When HfSnS4 (space group P-3m1) (1 + 1 superlattice) is calculated with r²SCAN+D3(BJ) (remark: doubtful: two programs disagree under rVV10), the c-axis component of the lattice thermal conductivity tensor at 300 K is 1.348 W m-1 K-1. We ran rVV10 on Ca2Pd4SiGeAs2 (space group Amm2) (remark: doubtful: it includes the strain energy of another functional's geometry) and found that its formation energy per atom is -0.7 eV per atom. When Nb4Au (space group Fmmm) is calculated with r2SCAN, the lattice constant a is 3.441 Å, the unit-cell edge length b is 4.403 Å, the c lattice constant is 23.46 Å, the ρ is 10.62 g cm⁻³ and the average nearest-neighbour interatomic distance is 2.794 Å. We ran HSE06 on Ba2OsBiO6 (space group R-3) (at 1.5 GPa) (remark: not the ground state; without LO-TO splitting) and found that its highest Γ-point phonon frequency is 766 1/cm. We ran MS-B86bl on BaSrRu4P4 (space group Cmmm) and found that its atomic volume is 19 Å^3/atom. We ran HSE06 on K2Au2I3Cl (space group Cm) (remark: doubtful: it includes the strain energy of another functional's geometry) and found that its alloy formation enthalpy from the R-3m parent compounds KAuCl2 and KAuI2 is 6.454 meV atom⁻¹. When PbZr2Ca2GeO10 (space group P1) is calculated with HSE06, the theoretical bandgap is 3.8 eV. We ran r2SCAN on Ir5Nb3 (space group Amm2) (remark: without LO-TO splitting) and found that its highest Γ-point phonon frequency is 272 1/cm. When RhNiMg4 (space group Cmmm) ((010) biaxial strain, ε = -3%) is calculated with PET-OMat-S (machine-learned potential), the atomic volume is 16 Å^3/atom. When Al6P5As (space group C222) is calculated with PBEsol, the electron band mass is 0.31 m_0. When RbNa2AgSO (space group Pmn21) is calculated with HSE06, the theoretical bandgap is 2.8 eV. When AgAu (space group P-6m2) is calculated with HSE12s, the atomic volume is 22 Å^3/atom. We ran r2SCAN on SnNiRhCd (space group F-43m) and found that its atomic volume is 16 Å^3/atom. When Al2GaN2P (space group P3m1) (-2.25% uniaxial deformation along [11-20], cell otherwise fixed) is calculated with PBEsol, the density of states within about 0.2 eV of the Fermi energy is 0.115 states/eV per atom, the direction-averaged resistivity scaling figure of merit (ρ_0λ) is 40.03 10⁻¹⁶ Ω m², the energy relative to the unstrained structure is 4.934 meV atom⁻¹ and the uniaxial stress (tension positive) is -5.077 GPa. We ran r2SCAN on SnGe5C2 (space group Cmm2) (at 6 GPa) (remark: doubtful: the cell's symmetry or starting geometry may have kept it from a lower structure) and found that its density of states within about 0.2 eV of the Fermi energy is 0.206 states/eV per atom. We ran r2SCAN on calcium metagermanate perovskite (space group Pnma) and found that its wavenumber of the lowest-lying optical phonon at the Brillouin zone centre (negative if imaginary) is 149.8 1/cm, its orientationally averaged electronic relative permittivity ε_r,∞ is 4.076 and its static refractive index n(0) averaged over directions is 2.019. When Sr2CaAl (space group P4mm) is calculated with OFR2, the atomic volume is 39 Å^3/atom. We ran r2SCAN on Zn2ZrGe (space group P4/mmm) and found that its ρ is 7.456 g cm⁻³, its average nearest-neighbour interatomic distance is 2.801 Å, its lattice constant a is 3.961 Å, its c lattice constant is 4.183 Å and its mean Zr-site bond distance (CN = 12) is 2.854 Å. We ran r2SCAN on ErNbAl4 (space group F-43m) and found that its maximum spin magnetic moment on a single atom is 2.928 Bohr magnetons. We ran PBEsol on Hf2ZrAl6 (space group P6/mmm) and found that its atomic volume is 17 Å^3/atom. We ran HISS on ZrTiSi2 (space group P21/m) (remark: doubtful: it includes the strain energy of another functional's geometry) and found that its E − E(Pmn21) is 22.16 meV atom⁻¹. We ran HSE06 on In2C3N6 (space group C2/m) (uniaxial [100] strain of +3%) and found that its atomic volume is 12 Å^3/atom. We ran PBEsol on InLuYF7 (space group Amm2) and found that its theoretical direct band gap is 4.546 eV. When RhVNb2 (space group P4/mmm) is calculated with revTPSS, the density of states within about 0.2 eV of the Fermi energy is 0.898 states/eV per atom and the mean Fermi speed is 2.952 10⁵ m/s. When GaInO2 (space group R-3m) is calculated with HSE12s, the atomic volume is 12 Å^3/atom. When Ni4La4As2SbP (space group Imm2) is calculated with MACE-MPA-0 (machine-learned potential), the bulk modulus is 89 GPa. When Pt3Ru3GeSi2 (space group P-62m) is calculated with PBEsol, the density of states within about 0.2 eV of the Fermi energy is 0.802 states/eV per atom. When NbTaBaO6 (space group Cm) (uniaxial [001] strain of -0.75%) is calculated with PBEsol, the wavenumber of the lowest-lying optical phonon at the Brillouin zone centre (negative if imaginary) is 79.54 1/cm, the orientationally averaged electronic relative permittivity ε_r,∞ is 4.101 and the static refractive index n(0) averaged over directions is 2.025. When B5N3PAs (space group Imm2) is calculated with GFN1-xTB (tight binding), the atomic volume is 8 Å^3/atom. As measured, unstrained Cu2ZnSnS4 (I-4) has a volume of 20.02 Å³/atom (293 K, diffraction). We ran LDA on Cu2ZnSnS4 (space group I-42m) (+2.25% uniaxial strain along [100]) and found that its atomic volume is 19 Å^3/atom. When Mo2Nb3N5 (space group P-6m2) is calculated with PBEsol, the formation energy per atom is -1.0 eV per atom. When Zn2HgCdS4 (space group R3m) is calculated with DD-r²SCANH, the theoretical bandgap is 2.0 eV.